Calculated properties

crystal, space group, theory, atomic volume [Å³/atom], experiment
Ce2O3, P-3m1, rVV10, 15.8, Ce2O3 (P321): volume = 15.80 Å³/atom (diffraction)
Sr3Ga3TaSi2O14 (STGS), No. 150, HSE06+D3, 12.9, volume = 13.15 Å³/atom (diffraction)
MnBr2 (manganese(II) bromide), No. 164, BEEF-vdW, 29.6, -
penroseite (nickel diselenide), -, B3LYP, 20.0, volume = 17.67 Å³/atom (diffraction)